DFT results

Compound & Space group & System & Theory & Remark & Highest optical phonon frequency at Γ [cm-1] & measured \\
\hline
Ru3Cu & P-6m2 & - & r²SCAN & without LO-TO splitting & 280 & - \\
Li$_{2}$CN$_{2}$ & I4/mmm, No. 139 & - & LDA & without LO-TO splitting & 2096 & highest zone-centre phonon = 2035 cm⁻¹ (powder, diffuse-reflectance FTIR) \\
ordered Hf$_{0.25}$Zr$_{0.75}$N & P$\bar{6}$m2, No. 187 & - & GGA-PBEsol & without LO-TO splitting & 650 & - \\
Hf$_{2}$TaC$_{2}$N & P$\bar{3}$m1, No. 164 & - & SevenNet-l3i5 (machine-learned potential) & without LO-TO splitting & 605 & - \\
NbMoGe$_{4}$ & P4/mmm, No. 123 & - & GGA-PBE & without LO-TO splitting & 242 & - \\
CaCdC$_{2}$O$_{6}$ & R$\bar{3}$, No. 148 & - & GGA-PBEsol & without LO-TO splitting & 1410 & - \\
YPd$_{2}$In & Fm$\bar{3}$m, No. 225 & - & PET-OMAD-S (machine-learned potential) & without LO-TO splitting & 173 & - \\
ε-FeSi & P213 & - & GGA-PBEsol & without LO-TO splitting & 482 & highest zone-centre phonon = 436 cm⁻¹ (cubic B20, Raman scattering) \\
K2Pt & Fm-3m & - & GGA-PBEsol & without LO-TO splitting & 119 & - \\
theta-Al$_{2}$Cu & - & at 3 GPa & GGA-PBEsol & without LO-TO splitting & 341 & - \\
KLiSe & P4/nmm, No. 129 & +0.75% (110) biaxial strain & GGA-PBEsol & without LO-TO splitting & 372 & - \\
NaCl-type HfC & - & +1.5% shear deformation between [001] and [110] & GGA-PBEsol & without LO-TO splitting & 457 & - \\
B4 MgS & - & - & AM05 & without LO-TO splitting & 332 & MgS (Fm-3m): highest zone-centre phonon = 240 cm⁻¹ (infrared spectroscopy) \\
rock-salt ZrC & Fm$\bar{3}$m, No. 225 & - & PET-OMAD-S (machine-learned potential) & without LO-TO splitting & 399 & zone-centre TO phonon = 13 THz (zone-centre optical mode, TO and LO not distinguished) \\
osbornite (TiN) & - & -3.6% strain along the [110] axis, no transverse cell relaxation & MEAM (force field) & without LO-TO splitting & 599 & - \\
HfMoN & P3m1, No. 156 & - & r²SCAN & without LO-TO splitting & 556 & - \\
alpha-AlF3 & R-3c & at 2.5 GPa & GGA-PBEsol & without LO-TO splitting & 687 & - \\
B1 CsH & - & - & GGA-PBEsol & without LO-TO splitting & 402 & - \\
cubic CaF$_{2}$ & - & +1.5% (001) biaxial strain & GGA-PBEsol & without LO-TO splitting & 321 & unstrained CaF2 (fluorite, Fm-3m): highest zone-centre phonon = 320 cm⁻¹ (Raman spectroscopy) \\
lonsdaleite Si & - & - & LAK & without LO-TO splitting & 526 & highest zone-centre phonon = 516 cm⁻¹ (4-layer polytype, powder, Raman at room temperature) \\
Al3P2As & I-4m2 & - & PET-MAD-S 1.6 (machine-learned potential) & without LO-TO splitting & 444 & - \\
D022-TiGa3 & I4/mmm & - & PET-OMat-S (machine-learned potential) & without LO-TO splitting & 256 & - \\
CaCd$_{2}$P$_{2}$ & P$\bar{3}$m1, No. 164 & +2.4% (0001) biaxial strain & GGA-PBEsol & without LO-TO splitting & 248 & - \\
WNb3 & P4/mmm & - & r²SCAN & without LO-TO splitting & 237 & - \\